DFT results

Compound  Symmetry  Case  experimental value  Functional  Remark  Result
Ir-Ag compound IrAg7  Fm-3m  -  -  r²SCAN+SOC  -  mean atomic volume 16.7 Å³/atom
Ni-Cu compound NiCu  P-6m2  -  -  SCAN  -  electronic density of states near the Fermi level (within about 0.2 eV) 0.818 states/eV per atom; avg. Fermi velocity v_F 3.613 10⁵ m/s
ordered MgIn1.5Al0.5O4  R-3m  -  -  DFT-PBEsol  -  hole effective mass (harmonic mean over directions) 1.313 m0; isotropic shear modulus μ (Hill approximation) 66.33 GPa; VRH-averaged elastic modulus E 173.2 GPa; elastic stiffness constant C11 243.6 GPa; elastic stiffness constant C12 107.9 GPa
inverse Heusler Fe2CoSi  -  -  -  DFT-r2SCAN  without LO-TO splitting  highest-frequency Γ mode without LO–TO splitting 343 cm⁻¹
ordered K0.5Na0.5H2N  Pm  -  -  optB88-vdW  -  ΔE_f -0.39 eV per atom
ordered MoAs0.5P0.5  Pmc2_1  -  -  mBEEF  -  mean atomic volume 15.0 Å³/atom
Pt-Cu-Ga compound Pt2CuGa2  P-3m1  -  -  PET-OMat-S (machine-learned potential)  -  ΔE_f -0.46 eV per atom
Al3BP4  P-4m2  -  -  MACE-MPA-0 (machine-learned potential)  -  ΔE_f -0.40 eV per atom
strontium nickel copper antimonide (Sr2NiCuSb2)  P-6m2  (0001)-plane biaxial strain: +2.4%, cell clamped out of plane  -  DFT-r2SCAN  -  frequency of the lowest Γ-point optical mode (negative values denote imaginary frequencies) 58.34 cm⁻¹
zirconium ruthenium boride (ZrRu3B)  Pm-3m  -  -  DFT-HSE06  doubtful: it includes the strain energy of another functional's geometry  ΔE_f -0.64 eV per atom
V2Ru  I4/mmm  -  -  revTPSS  -  mean atomic volume 13.1 Å³/atom
ZnCdSn3O8  Cm  +1.5% uniaxial strain along [010]  -  PBEsol+D3(BJ)  -  mean atomic volume 13.1 Å³/atom
hafnium tin sulfide (Hf2SnS6)  P-3m1  -  -  r²SCAN+rVV10  without LO-TO splitting  highest-frequency Γ mode without LO–TO splitting 363 cm⁻¹
Zr-Au-Al compound ZrAuAl  P-6m2  -  -  MACE-MPA-0 (machine-learned potential)  without LO-TO splitting  highest-frequency Γ mode without LO–TO splitting 299 cm⁻¹
HfZrN2Se  C2/m  -  -  DFT-r2SCAN  -  m_e* 0.42 m0
rock-salt tantalum carbide  -  -  plasma energy = 7.9 eV (fit to optical phase data)  DFT-PBEsol  -  electronic density of states near the Fermi level (within about 0.2 eV) 0.309 states/eV per atom; avg. Fermi velocity v_F 9.581 10⁵ m/s; unscreened plasma energy averaged over polarisation directions 8.320 eV; directionally averaged resistivity–mean free path product 6.901 10⁻¹⁶ Ω m²
Ti-Ru-Al compound TiRu2Al3  P4/mmm  -  -  DFT-r2SCAN  -  phonon-limited basal-plane resistivity at 300 K 19.95 micro-ohm cm; e-ph resistivity at 300 K (I ∥ c) 41.83 micro-ohm cm; λ_ep 0.405; electron mean free path at 300 K 5.340 nm
Cu2GeS2Se  Imm2  -0.5% biaxial strain in the (001) plane  -  DFT-PBEsol  without LO-TO splitting  highest-frequency Γ mode without LO–TO splitting 380 cm⁻¹
GaPO4 (gallium phosphate)  C222_1  -  GaPO4 (quartz type, P3121): refractive index = 1.603 (at 589 nm)  HSE06+BSE  -  binding energy of the first direct exciton 1.136 eV; refractive index at λ = 589 nm from the Bethe–Salpeter equation 1.642
La-Ir-Ni compound LaIr3Ni2  P6/mmm  -  -  r²SCAN+rVV10  -  ΔE_f -0.45 eV per atom
gold vanadium telluride (Au3VTe4)  P-43m  -  -  DFT-r2SCAN  doubtful: two programs disagree under PBEsol  ΔE_f -0.21 eV per atom
magnesium copper fluoride (MgCuF4)  P2_1/c  -  -  DFT-PBEsol  -  frequency of the lowest Γ-point optical mode (negative values denote imaginary frequencies) 76.46 cm⁻¹
magnesium zirconium nitride (MgZr3N)  Pmmm  -3.6% isotropic strain within the (100) plane  -  PET-OMAD-S (machine-learned potential)  -  strain energy 32.42 meV atom⁻¹; half-trace of the in-plane stress tensor (compression negative) -8.334 GPa
scandium zirconium phosphide (ScZrP2)  C2/m  -  -  DFT-PBEsol  -  mean atomic volume 17.9 Å³/atom
cesium gold silver arsenide (Cs4AuAgAs2)  C2/m  -  -  r²SCAN+D3(BJ)-ATM  doubtful  average electronic part of the relative permittivity 6.391; polarization-averaged long-wavelength refractive index 2.528
NbInPb  Cmcm  -  -  DFT-PBEsol  -  electronic density of states near the Fermi level (within about 0.2 eV) 0.404 states/eV per atom; isotropic shear modulus μ (Hill approximation) 51.64 GPa; VRH-averaged elastic modulus E 132.6 GPa; ν (Hill average) 0.283; longitudinal sound speed in the polycrystalline material 3.996 km/s; transverse elastic wave velocity in the polycrystal 2.197 km/s
tantalum niobium molybdenum carbide (TaNbMo2C3)  R3m  -  -  DFT-HSE06  -  computed bandgap 0.00 eV
CaS2 (calcium disulfide)  Immm  -  -  DFT-PBEsol  -  isotropic shear modulus μ (Hill approximation) 12.80 GPa; VRH-averaged elastic modulus E 35.37 GPa; ν (Hill average) 0.381; longitudinal sound speed in the polycrystalline material 5.113 km/s; transverse elastic wave velocity in the polycrystal 2.238 km/s; Debye temperature from elastic constants 266.3 K
KNa2Au3SbP  R3m  -0.8% isotropic strain within the (0001) plane  -  DFT-HSE06  -  computed bandgap 0.63 eV
Ba-Pt-Cd-Sn compound BaPtCdSn2  Imm2  -  -  DFT-PBEsol  -  ΔE_f -0.62 eV per atom
ordered CuIn0.5Al0.5Te2  I-4  -  -  optB88-vdW  -  hole effective mass (harmonic mean over directions) 0.140 m0
SnTe  Cmcm  -  -  r²SCAN+D3(BJ)  -  electronic density of states near the Fermi level (within about 0.2 eV) 0.141 states/eV per atom